Computed values

| formula | space group | case | expt. | method | volume [Å³ per atom] |
|---|---|---|---|---|---|
| KSr2AsBr2 | P-6m2, No. 187 | - | - | PBE+D3(BJ) | 33.5 |
| D022 VPt3 | - | under uniaxial strain of -2% in the [110] direction | unstrained VPt3 (I4/mmm): volume 14.58 Å³/atom (diffraction) | PBEsol | 14.3 |